DFT results

## ordered Cd0.25Mg0.25Hg0.5S0.25Te0.75 in Pm, No. 6
DFT (PBE) results
E_form: -0.42 eV per atom

## NaMg4LaBi4 in P2/m
DFT (LDA) results
E_form: -0.51 eV per atom

## Nb3SnSe5S3, sheet
DFT (PBE) results
remark: doubtful: it includes the strain energy of another functional's geometry
E_form: -0.70 eV per atom

## ordered NbAs0.5P0.5 in Pc, No. 7
DFT (PBEsol) results
E_form: -0.91 eV per atom

## ordered Li2Se0.25S0.75 in Pm-3m, No. 221
DFT (PBE) results
E_form: -1.32 eV per atom

## scandium orthoaluminate (ScAlO3) in R3c, No. 161
DFT (r2SCAN) results
remark: doubtful: it includes the strain energy of another functional's geometry
E_form: -3.57 eV per atom

## Si2AsP3O14 in P1
DFT (PBEsol) results
E_form: -2.17 eV per atom

## ordered W0.5Mo0.5 in Imma, No. 74
PET-OMat-S (machine-learned potential) results
E_form: -0.01 eV per atom

## Ga6TeSe3S2 in Cm, No. 8, 2D sheet, 1 layer
PBE+D3(BJ) results
E_form: -0.50 eV per atom

## 4H-SiC in P63mc
rev-vdW-DF2 results
remark: doubtful: it includes the strain energy of another functional's geometry
E_form: -0.29 eV per atom
observed: formation enthalpy = -66.6 kJ/mol, or -0.345 eV/atom (4H)

## ordered Sn1.75Ge0.25SiC in Cm, No. 8
DFT (LDA) results
remark: doubtful: it includes the strain energy of another functional's geometry
E_form: 0.21 eV per atom

## MgSiTe3 in R3m, No. 160
rev-vdW-DF2 results
remark: doubtful: it includes the strain energy of another functional's geometry
E_form: -0.19 eV per atom

## CuInSnO4 in Imma, No. 74
DFT (r2SCAN) results
E_form: -1.37 eV per atom

## TiVO4 in Pc, No. 7
r²SCAN+D3(BJ)-ATM results
remark: doubtful: it includes the strain energy of another functional's geometry
E_form: -2.96 eV per atom

## ordered AgCl0.5Br0.5 in R-3m, No. 166
DFT (PBEsol) results
E_form: -0.40 eV per atom

## Ti3VWSi3 in P6_322, No. 182
PET-MAD-S 1.6 (machine-learned potential) results
E_form: -0.73 eV per atom

## Fe2MoNi2 in C2/m, No. 12
DFT (LDA) results
remark: doubtful: it includes the strain energy of another functional's geometry
E_form: 0.10 eV per atom

## InGa4AlN6 in P3, No. 143
PBEsol+D3(BJ) results
remark: doubtful: it includes the strain energy of another functional's geometry
E_form: -0.65 eV per atom

## 2H-TaS2 in P63/mmc
PBE+D3(BJ) results
E_form: -1.16 eV per atom
observed: formation enthalpy = -354 kJ/mol, or -1.223 eV/atom (powder, Kubaschewski's thermochemical tables)

## ordered Cd0.25Mg0.5Zn0.25Se in P-42m, No. 111
WC results
E_form: -0.92 eV per atom

## tin(II) oxide (SnO) in Pmn2_1, No. 31
DFT (r2SCAN) results
remark: doubtful: it includes the strain energy of another functional's geometry
E_form: -1.33 eV per atom
observed: SnO (P4/nmm): formation enthalpy = -69.1 kcal/mol (298 K)

## 1T-titanium(IV) selenide, 2D sheet, 1 layer
DFT (LDA) results
remark: doubtful: it includes the strain energy of another functional's geometry
E_form: -1.08 eV per atom

## MnFePBr in Pmm2
rVV10 results
E_form: -0.11 eV per atom

## TiSi2O6 in C2
WC results
E_form: -2.84 eV per atom